Calculated properties

| crystal | symmetry | case | method | remark | heat of formation [eV/atom] | experimental value |
|---|---|---|---|---|---|---|
| Ge₄LaY | P6/mmm | 2/2 SL | PBEsol | - | -0.64 | - |
| MnSb | P6₃/mmc | - | PBEsol | - | 0.00 | formation enthalpy = -50 kJ/mol (298 K, thermochemical tables) |
| ordered Ta₀.₅Nb₀.₅Re | C2/m | - | PBE | doubtful: it includes the strain energy of another functional's geometry | -0.17 | - |
| Li₂Rb₂SSe | P2₁/m | 4/4 SL | PET-OMat-S (machine-learned potential) | - | -1.19 | - |
| CuFe₂NiPt₄ | P4/mmm | 1/1 SL | PW91 | not the ground state; doubtful: it includes the strain energy of another functional's geometry | -0.22 | - |
| MoVSe4 | P-6m2 | - | vdW-DF-cx | doubtful: it includes the strain energy of another functional's geometry | -0.70 | - |
| CNbSSb | Imm2 | - | PBEsol | - | -0.05 | - |
| ordered Sn₀.₇₅Ge₀.₂₅ | P-4m2 | - | PBEsol | - | 0.03 | - |
| Ag₂CoSn | Pm | - | r2SCAN | doubtful: it includes the strain energy of another functional's geometry | 0.24 | - |
| Au3CuSn4 | P2/m | - | PBE+D3(BJ) | - | -0.16 | - |
| FeCoPt4Ni2 | Pmmm | 1 + 1 superlattice | r2SCAN | doubtful: it includes the strain energy of another functional's geometry | -0.21 | - |
| CSn | P6₃mc | - | PBEsol | doubtful: it includes the strain energy of another functional's geometry | 0.75 | - |
| Co3N | P6322 | - | PBE | doubtful: it includes the strain energy of another functional's geometry | 0.02 | - |
| Al₂As₂Sc₂TaV | Pm | 1/1 SL | PBEsol | - | -0.45 | - |
| Ta4Nb2C3N3 | P-62m | 2 + 2 superlattice | PET-OMat-S (machine-learned potential) | - | -0.74 | - |
| hexagonal InGaO3 | P63/mmc | - | SevenNet-l3i5+D3(BJ) (machine-learned potential) | - | -1.80 | - |
| cubic Br₃CsGe | - | - | PET-MAD-S 1.6 (machine-learned potential) | - | -1.35 | - |
| PbSSeSn | R3m | - | PBEsol | - | -0.49 | - |
| L12 FeNi₃ | Pm-3m | - | revPBE | doubtful: it includes the strain energy of another functional's geometry | -0.09 | - |
| Au₂Bi₂Cl₂NP | R3m | 2/2 SL | rVV10 | - | 0.17 | - |
| Ga4SbPAs2 | Pm | 1 + 1 superlattice | PET-OMat-S (machine-learned potential) | - | -0.27 | - |
| MnPtSeTe | Pmma | 1/1 SL | r2SCAN | not the ground state; doubtful: it includes the strain energy of another functional's geometry | -0.29 | - |
| Al2SbAs | P-4m2 | 1 + 1 superlattice | PBEsol | - | -0.24 | - |
| AsGa₄P₂Sb | Cm | 1/1 SL | PBE | doubtful: it includes the strain energy of another functional's geometry | -0.27 | - |